Computed values

formula; symmetry; system; functional; remark; E_vac − EF [eV]; experiment
NbS2; R-3m; sheet, 2 layers; r2SCAN+rVV10; -; 5.45; -
rutile ruthenia(001) slab; -; 7.7 Å thick; r2SCAN; -; 4.41; RuO2 (P42/mnm): work function = 5 eV (approximate, electrode)
LiIrGa2; Fm-3m; (110) surface, 6.4 Å film; LDA; -; 4.60; -
B27-titanium monoboride(001) slab; -; 4.5 Å thick; PBEsol; -; 3.90; -
orthorhombic MgFeF4(100) slab; Cmmm; 10.0 Å thick; PBEsol; -; 5.21; -
NbN; -; (10-10) film, about 8 Å thick, with Ta for the outermost Nb; LDA; -; 4.20; -
monoclinic TaSn2S5Se; Cm; freestanding sheet, 1L; LDA; -; 6.03; -
cubic palladium monosilicide(001) slab; P213; 9.8 Å thick; PBEsol; -; 4.68; -
monoclinic iron thiophosphate; C2/m; freestanding sheet, number of layers: 2; rev-vdW-DF2; -; 5.44; FePS3 (layered van der Waals crystal, C2/m): work function = 4.9 eV ((001) face, UPS)
NaCl-type lanthanum monoarsenide(001) slab; -; 9.3 Å thick; PBE; -; 3.68; -
HfSSe; -; neutral v_S in a sheet, biaxial strain ε∥ = +2.4%, cell size 36 atoms; PBEsol; -; 4.78; -
tetragonal Zr2TaC2N(001) slab; I4/mmm; 13.7 Å thick; LDA; -; 3.06; -
orthorhombic Fe2PtPd(110) slab; Pmmm; 4.3 Å thick; PBEsol; -; 4.96; -
orthorhombic diantimony tritelluride(100) slab; Immm; 6.5 Å thick; PBEsol; -; 4.72; Sb2Te3 (R-3m): work function = 4.45 eV (bulk material value)
monoclinic TiW(001) slab; P21/m; 15.4 Å thick; PBEsol; -; 3.46; -
elemental gallium-I(010) slab; -; 7.7 Å thick; PBE+rVV10L; -; 4.34; Ga (Cmce): work function = 4.2 eV
scandium sesquioxide; -; (0001) surface slab, t ≈ 7 Å, outermost O atoms replaced with S; rSCAN; doubtful; 5.78; -
TiSi2-type titanium digermanide(100) slab; -; 7.5 Å thick; PBE+rVV10L; -; 4.08; -
orthorhombic Hf2NbN3(001) slab; Cmcm; 4.5 Å thick; LDA; -; 2.78; -
hexagonal MoAl5(10-10) slab; P6322; 4.2 Å thick; PBEsol; -; 4.46; -
tetragonal RuAl2(110) slab; I4/mmm; 13.3 Å thick; PBE; -; 4.24; -
cubic TiTaRe2(110) slab; Fm-3m; 6.7 Å thick; LDA; -; 5.01; -
fcc titanium(001) slab; -; 6.2 Å thick; LDA; -; 3.97; Ti (P63/mmc): work function = 4.33 eV (clean surface in vacuum)
monoclinic RuCo5Ni(010) slab; Cm; 6.3 Å thick; PBE; -; 4.53; -
B11 TiAg(100) slab; -; 4.3 Å thick; RPBE; -; 3.25; -
tetragonal V2CN(110) slab; P4/mmm; 4.1 Å thick; PBE; -; 3.71; -
trigonal Co2Pd(11-20) slab; P-3m1; 5.1 Å thick; PBEsol; -; 4.59; -
CoNiB2; Amm2; (010) surface, 4.4 Å film; LDA; -; 5.04; -
orthorhombic ZrTiSi4(010) slab; Pmmn; 7.2 Å thick; PBEsol; -; 4.26; -
Pt2In3Al; Cmmm; (010) surface, 6.3 Å film; LDA; -; 4.51; -
TaSi; P63/mmc; (0001) surface, 9.8 Å film; PBEsol; -; 4.64; -
L21 MnAu2Al(110) slab; -; 8.9 Å thick; PBEsol; -; 4.73; -